ordered Zr₀.₇₅Hf₀.₂₅O₂ [No. 47] | SevenNet-l3i5 (machine-learned potential) | mean atomic volume 11 A^3/atom
In₄Al₂P₅Sb [No. 6], uniaxial strain ε = -3% along [001] | DFT (PBEsol) | mean atomic volume 25 A^3/atom
SnSSe [No. 10] | optB88-vdW | mean atomic volume 25 A^3/atom
Ta₂NbPO₁₀ [No. 25] | DFT (r2SCAN) | mean atomic volume 11 A^3/atom
CaCuOS [No. 63] | DFT (PBE) | mean atomic volume 16 A^3/atom
Ge2InSbTe5 [P3m1], -1.6% uniaxial strain along [1-100] | r²SCAN+rVV10 | mean atomic volume 30 A^3/atom
zinc blende ZnS [F-43m], +1% biaxial strain in the (001) plane | Stillinger-Weber (force field) | mean atomic volume 20 A^3/atom [experimental value: unstrained ZnS (F-43m): volume 19.84 Å³/atom (diffraction)]
MnTe [No. 36] | DFT (PBEsol) | mean atomic volume 29 A^3/atom [experimental value: MnTe (P63/mmc): volume 26.62 Å³/atom (diffraction)]
TaSi4C5 [Imm2] | MACE-MPA-0 (machine-learned potential) | mean atomic volume 11 A^3/atom
Cu₃Mg [No. 164], pressure: 2 GPa | PET-OMat-S (machine-learned potential) | mean atomic volume 13 A^3/atom
ZrNb₂N₃ [No. 12] | MACE-MPA-0 (machine-learned potential) | mean atomic volume 12 A^3/atom
ordered Si₁.₅Ge₀.₅C [No. 119] | PET-MAD-S 1.6 (machine-learned potential) | mean atomic volume 14 A^3/atom
Mg4Zn3O7 [Imm2] | MACE-MPA-0+D3(BJ) (machine-learned potential) | mean atomic volume 10 A^3/atom
ordered CdSe₀.₈Te₀.₂ [No. 44] | PET-OMAD-S (machine-learned potential) | mean atomic volume 29 A^3/atom
SnGe5 [Imm2], +1.6% biaxial strain in the (100) plane | rev-vdW-DF2 | mean atomic volume 27 A^3/atom
Pb2SSe [P-4m2] | DFT (PBE) | mean atomic volume 39 A^3/atom
MoSiC2 [P-4m2], +2% biaxial strain in the (001) plane | DFT (LDA) | mean atomic volume 12 A^3/atom
ordered Mg₀.₅Zn₀.₅O [No. 31], uniaxial strain ε = -1% along [010] | rigid-ion Morse (force field) | mean atomic volume 12 A^3/atom
MoW₂N₃ [No. 190] | TPSS | mean atomic volume 10 A^3/atom
BiPd [No. 36], (001) plane strained biaxially by -0.5% | PET-OMAD-S (machine-learned potential) | mean atomic volume 21 A^3/atom [experimental value: unstrained BiPd (Cmc21): volume 20.90 Å³/atom (diffraction)]
Ta₃WO₈ [No. 65] | DFT (r2SCAN) | mean atomic volume 12 A^3/atom
LuIn₂Si [No. 123] | DFT (PBEsol) | mean atomic volume 21 A^3/atom
Y2Bi2PCl [P3m1] | PBE+D3(BJ) | mean atomic volume 28 A^3/atom
GeSi3 [R3m], -0.75% biaxial strain in the (0001) plane | GFN1-xTB (tight binding) | mean atomic volume 22 A^3/atom
beta-Sn [No. 141] | PET-OMat-S (machine-learned potential) | mean atomic volume 28 A^3/atom [experimental value: volume 27.05 Å³/atom (diffraction)]
Cd₄Hg₂SeS₅ [No. 156] | PET-OMAD-S+D3(BJ) (machine-learned potential) | mean atomic volume 25 A^3/atom
TaNb2N3 [I4/mmm] | DFT (r2SCAN) | mean atomic volume 11 A^3/atom
IrCu₂Ti [No. 216] | DFT (PBEsol) | mean atomic volume 13 A^3/atom
HfSSe [No. 10], (100) plane strained biaxially by +0.75% | PBE+D3(BJ) | mean atomic volume 23 A^3/atom
ZrTa5C6 [P-3m1] | PET-OMat-S (machine-learned potential) | mean atomic volume 11 A^3/atom
Nb [Im-3m] | DFT (LDA) | mean atomic volume 17 A^3/atom [experimental value: volume 18.07 Å³/atom (diffraction)]
Ag4SnSe2S2 [P-421m] | DFT (PBEsol) | mean atomic volume 22 A^3/atom